[r2SCAN+U] monoclinic MoO2 (P21/c), no spin: formation energy = -1.85 eV/atom; vs observed: MoO2 (P21/c): formation enthalpy = -588.7 kJ/mol (298 K)
[r2SCAN+rVV10] tetragonal barium bismuth hydride (Ba₂BiH) (I4/mmm, tetragonal): formation energy = -0.74 eV/atom
[r2SCAN+U+rVV10] monoclinic manganese carbonate (MnCO₃) (P2/c, monoclinic): formation energy = -1.80 eV/atom; vs observed: MnCO3 (R-3c): formation enthalpy = -212 kcal/mol (298 K, precipitated)
[DFT-PBE] trigonal magnesium titanium nitride (MgTiN₂) (P3m1, trigonal): formation energy = -1.17 eV/atom
[DFT-PBEsol] CdPoO3 (Pna21): formation energy = -1.09 eV/atom
[DFT-PBE] Na2Cu2Si4O11 (P-1): formation energy = -2.15 eV/atom
[DFT-r2SCAN] tetragonal intermetallic Ni₂Be₃ (I4/mmm, tetragonal): formation energy = -0.39 eV/atom
[DFT-r2SCAN] RbNa2ScF6 (R3c): formation energy = -3.51 eV/atom
[DFT-r2SCAN] orthorhombic lithium iron hydride (Li₃FeH₅) (Imm2, orthorhombic): formation energy = -0.31 eV/atom
[r2SCAN+U+rVV10] monoclinic potassium manganese tungsten bromide (KMnWBr₆) (Cm, monoclinic): formation energy = -1.11 eV/atom
[DFT-PBE] monoclinic Li₆NH₃ (C2/c, monoclinic): formation energy = -0.34 eV/atom
[DFT-r2SCAN] rhombohedral lithium magnesium silicide (Li₂Mg₃Si₂) (R3m, rhombohedral): formation energy = -0.24 eV/atom
[DFT-r2SCAN] tetragonal intermetallic Tb₃Ga₂ (I4/mcm, tetragonal): formation energy = -0.64 eV/atom
[HSEsol] enargite-type Cu₃SbS₄: formation energy = -0.34 eV/atom; vs observed: Cu3SbS4 (I-42m): formation enthalpy = -248 kJ/mol (powder, 298 K, EMF)
[r2SCAN+D4] orthorhombic zinc molybdenum oxide (Zn₂MoO₄) (Imm2, orthorhombic): formation energy = -1.83 eV/atom
[DFT-PBE] Li6Y3Si5 (Immm): formation energy = -0.46 eV/atom
[r2SCAN+U] KCoF4 (P21/m): formation energy = -2.50 eV/atom
[DFT-r2SCAN] orthorhombic intermetallic Eu₂Ir₂Sn (Cmmm, orthorhombic): formation energy = -0.58 eV/atom
[DFT-r2SCAN] tetragonal SrCdSbF (P4/nmm, tetragonal): formation energy = -1.97 eV/atom
[DFT-r2SCAN] monoclinic strontium titanium iridium oxide (Sr₂TiIrO₆) (C2/m, monoclinic): formation energy = -2.66 eV/atom
[DFT-r2SCAN] tetragonal ordered Cs₀.₂K₀.₈F (I4/mmm, tetragonal): formation energy = -2.88 eV/atom
[r2SCAN+rVV10] trigonal zirconium titanium sulfide (ZrTi₂S₆) (P-31m, trigonal): formation energy = -1.59 eV/atom
[r2SCAN+rVV10] Ba2Sr2As2Te (R-3m): formation energy = -1.56 eV/atom
[DFT-r2SCAN] tetragonal rubidium auride (RbAu) (P4₂/nmc, tetragonal): formation energy = -0.30 eV/atom
[DFT-r2SCAN] triclinic Tl₂GeS₃ (P-1, triclinic): formation energy = -0.48 eV/atom
[DFT-r2SCAN] Li2CuGeO4 (I-42m): formation energy = -1.73 eV/atom
[DFT-r2SCAN] Pb2Th5O12 (C2/m): formation energy = -3.52 eV/atom
[DFT-PBE] orthorhombic lutetium nickel silicide (Lu₂Ni₃Si₅) (Ibam, orthorhombic): formation energy = -0.74 eV/atom
[DFT-r2SCAN] tetragonal barium scandium oxide (Ba₅Sc₄O₁₁) (I4/mmm, tetragonal): formation energy = -3.36 eV/atom
[r2SCAN+U] CuNiF6 (R32): formation energy = -1.74 eV/atom
[DFT-r2SCAN] K11Sb4 (Pm-3m): formation energy = -0.52 eV/atom
[DFT-r2SCAN] trigonal uranium aluminum carbide (UAl₂C₂) (P-3m1, trigonal): formation energy = -0.28 eV/atom